Computed values

- NbVO4 (Imm2): PBEsol atomic volume 17.6 Å3/atom
- Mo3NbS8 (Pmm2): PBE+D3(BJ) atomic volume 17.5 Å3/atom
- Mo7CrN8 (P3m1): WC density of states N(E) averaged over approximately EF ± 0.4 eV 0.442 states/eV per atom
- AlIn2N3 (I-4m2): MACE-MPA-0 (machine-learned potential) c44 85.01 GPa, Hill-averaged Poisson ratio 0.306, calculated Vickers hardness (empirical relation) 9.204 GPa, aggregate compressional wave velocity VP 6.068 km/s, polycrystalline transverse sound velocity 3.208 km/s, θD from elastic constants 443.5 K
- WMoN2 (P-3m1), -4.5% uniaxial strain along [1-100]: PBEsol density of states N(E) averaged over approximately EF ± 0.2 eV 0.467 states/eV per atom, Fermi velocity averaged over the Fermi surface 7.022 10⁵ m/s
- Al2YLaO6 (Imm2), uniaxial strain ∥ [001]: -3%: SevenNet-0 (machine-learned potential) E(ε) − E(0) 8.767 meV per atom, σ_uniaxial (tensile > 0) -8.591 GPa
- ZnSiBi2 (P3m1), with the lattice vectors of ZnSiSb2: PBEsol density of states N(E) averaged over approximately EF ± 0.2 eV 0.296 states/eV per atom, Fermi velocity averaged over the Fermi surface 4.751 10⁵ m/s
- Al2NiTa (I4/mmm), with the lattice vectors of TaNiGa2: PW91 density of states N(E) averaged over approximately EF ± 0.2 eV 0.985 states/eV per atom, Fermi velocity averaged over the Fermi surface 2.333 10⁵ m/s, highest spin magnetic moment among all atomic sites 0.000 Bohr magnetons
- Al4Sb3P (Amm2), Ima2 ordering: PBEsol formation energy -0.17 eV atom⁻¹
- AlScN2 (R-3m), +2.4% isotropic strain within the (10-10) plane: PBE atomic volume 10.3 Å3/atom
- Cd3SSeTe (P3m1): PBEsol0 computed lowest direct bandgap 1.163 eV
- Mo2S3Se (P3m1), uniaxial strain ∥ [1-100]: +3.6%: PBE+D3(BJ) harmonic mean of the directional hole effective masses 0.705 mₑ, E(ε) − E(0) 13.54 meV per atom, σ_uniaxial (tensile > 0) 6.729 GPa
- NiPdGeSi (P2_1/m), +4.5% isotropic strain within the (001) plane: CHGNet 0.3.0 (machine-learned potential) E(ε) − E(0) 8.721 meV per atom, avg. in-plane stress (+ = tension) 1.873 GPa
- HfSiC2 (R3m): PBEsol atomic volume 13.0 Å3/atom
- Nb2SrBaO6 (Fm-3m): LDA density of states N(E) averaged over approximately EF ± 0.2 eV 0.239 states/eV per atom, polycrystalline shear modulus in the Voigt-Reuss-Hill approximation 96.33 GPa, VRH Young's modulus 249.5 GPa, Hill-averaged Poisson ratio 0.295, aggregate compressional wave velocity VP 7.138 km/s, polycrystalline transverse sound velocity 3.848 km/s
- CrMo3Hf9As (P6_3/mmc): PBE highest spin magnetic moment among all atomic sites 0.000 Bohr magnetons
- Ge2C (P3m1): PBEsol crystal density 5.851 g/cc, mean distance to the closest neighbouring atom 2.099 angstrom, lattice constant a 3.226 angstrom, c 19.81 angstrom, average distance from the Ge site to its first coordination shell 2.224 angstrom
- LiCsH4SO5 (Cm), -1.5% isotropic strain within the (001) plane: PBE (remark: without LO-TO splitting) top zone-centre optical mode 3304 cm⁻¹
- SnCd3S2Se2 (P3m1): HSE06 computed energy band gap 1.57 eV
- NiCo3SiGe (Pm), +4.5% isotropic strain within the (010) plane: PET-OMat-S (machine-learned potential) atomic volume 11.7 Å3/atom
- Zn4PbSe5 (R3m): PET-OMAD-S+D3(BJ) (machine-learned potential) atomic volume 24.0 Å3/atom
- zinc-blende ZnS (F-43m): Stillinger-Weber (force field) bulk modulus B 79 GPa; vs measured: bulk modulus 77.1 GPa (sphalerite, 298 K, adiabatic)
- Ni2O2Se (I4_1md), under an applied pressure of 4.5 GPa: LDA magnetization M 0.40 μB/atom
- TiCu (R-3m), on the lattice of TiAl: PBEsol mean distance to the closest neighbouring atom 2.844 angstrom, average Cu-site bond length (12 nearest neighbors) 2.846 angstrom
- BST 50/50 (Cm), +1% isotropic strain within the (001) plane: PBEsol (remark: without LO-TO splitting) top zone-centre optical mode 725 cm⁻¹
- NbTaCN (Pmm2), uniaxial strain ∥ [010]: +3%: r2SCAN atomic volume 11.3 Å3/atom
- PbSiCSn (P3m1): r2SCAN (remark: doubtful: it includes the strain energy of another functional's geometry) formation energy 0.49 eV atom⁻¹
- sinoite (disilicon dinitride oxide), -1.5% isotropic strain within the (001) plane: PBEsol lowest ω_opt(Γ) (< 0 if imaginary) 188.5 cm⁻¹, average electronic part of the relative permittivity 3.415, mean long-wavelength refractive index 1.848; vs measured: unstrained Si2N2O (Cmc21): refractive index 1.855 (at 589 nm, middle principal value)
- PtSnSe4 (P-3m1): r2SCAN+D3(BJ) crystal density 7.344 g/cc, mean distance to the closest neighbouring atom 2.610 angstrom, lattice constant a 3.769 angstrom, c 11.57 angstrom, average Pt-site bond length (6 nearest neighbors) 2.523 angstrom
- hcp lutecium: optB88-vdW density of states N(E) averaged over approximately EF ± 0.2 eV 1.621 states/eV per atom, Fermi velocity averaged over the Fermi surface 3.272 10⁵ m/s
- HfZrSi2O8 (I-4m2): PBE0@PBE computed energy band gap 7.84 eV
- In2Sc2BN5 (Cm): PET-OMat-S+D3(BJ) (machine-learned potential) formation energy -0.72 eV atom⁻¹